DFT results

* Ag2Mo2O7 in P-1, -2% biaxial strain in the (100) plane: r2SCAN+rVV10 elastic strain energy 3.036 meV atom⁻¹, direction-averaged in-plane stress σ_ip (positive for tension) -1.793 GPa
* LiNbTe2 in P63/mmc, hexagonal: PBEsol theoretical band-gap energy 0.51 eV
* BaCaSnAs2 in Cmc21, orthorhombic: BLYP CBM effective mass 0.53 m₀
* Pb2AlTaO6 in Fm-3m, cubic: HLE17 CBM effective mass 0.74 m₀
* Zn2GeSn3O6 in Cm, monoclinic: HSE06 mean bond length between the Zn site and its 4 nearest neighbours 2.115 Å
* Mg2Hg6S5Se3 in P3m1, trigonal: vdW-DF2 formation energy from the elements -0.41 eV/atom
* TiRuSi in Pnma, orthorhombic: PET-OMat-S (machine-learned potential) cell volume per atom 14.6 A^3/atom; vs expt.: TiRuSi (Ima2): volume = 14.16 Å³/atom (diffraction)
* AgInTe2 in Pna21, orthorhombic: LDA cell volume per atom 32.7 A^3/atom; vs expt.: AgInTe2 (I-42d): volume = 33.02 Å³/atom (diffraction)
* InAl2 in P-3m1: WC N(E) within ~0.2 eV of E_F 0.426 states/eV per atom, ⟨v_F⟩ 12.98 10⁵ m/s, Hill shear modulus 6.85 GPa, isotropic Young's modulus in the Voigt–Reuss–Hill (VRH) scheme 19.78 GPa, elastic constant C11 84.45 GPa, elastic constant C12 58.22 GPa
* PdNi2CuIn6 in Pm, monoclinic: SevenNet-0 (machine-learned potential) lowest zone-center optical phonon frequency (negative if imaginary) 42.68 cm-1
* Sn2VMo2S10 in P-3m1, trigonal: rVV10 theoretical band-gap energy 0.00 eV
* cubic BaZrO3 in Pm-3m, -3% biaxial strain in the (110) plane: r2SCAN harmonic average of the effective mass of holes over crystal directions 1.276 m₀, elastic strain energy 29.40 meV atom⁻¹, direction-averaged in-plane stress σ_ip (positive for tension) -11.10 GPa
* Pb2Y2ZnW2O12 in R-3, rhombohedral, +1% biaxial strain in the (0001) plane, other dimensions held: PBE0 theoretical band-gap energy 4.53 eV
* AsBi3Se2Te4 in Imm2, on the lattice of InBi3Se2Te4: r2SCAN N(E) within ~0.2 eV of E_F 0.569 states/eV per atom
* HfTa2VC3 in R3m, rhombohedral, -2% biaxial strain in the (0001) plane: PBEsol N(E) within ~0.2 eV of E_F 0.684 states/eV per atom, elastic strain energy 13.75 meV atom⁻¹, direction-averaged in-plane stress σ_ip (positive for tension) -9.860 GPa
* LuScH2Br4 in P-6m2, hexagonal: rev-vdW-DF2 theoretical band-gap energy 2.65 eV